crystal	space group	case	functional	remark	result	experiment
In2Ga3AlN6	Cm	-	GFN1-xTB (tight binding)	-	bulk modulus 91 GPa	-
SiO2	P6322	+2.4% biaxial strain in the (10-10) plane	PBE	-	volume 17 Å³/atom	unstrained SiO2 (P3121): volume 12.56 Å³/atom (diffraction)
rock-salt AgCl	Fm-3m	-	PET-OMat-S (machine-learned potential)	-	energy relative to the Cmcm structure -36.41 meV/atom	-
orthorhombic In6P5As	C222, #21	biaxial ε∥ = -0.8%, (001) plane	PBE	without LO-TO splitting	highest zone-center phonon 318 cm-1	-